DFT results

[DFT (PBE)] monoclinic GeN₈Si₄Zr [Pm], +2% uniaxial strain along [001]: elastic strain energy = 2.700 meV atom⁻¹, σ (uniaxial, tension positive) = 3.695 GPa
[DFT (PBE)] CoFe3 [P4/mmm]: magnetic moment = 2.27 μB/atom [lab value: Fe0.75Co0.25 (alloy, Im-3m): saturation moment per atom 2.45 μB (magnetization)]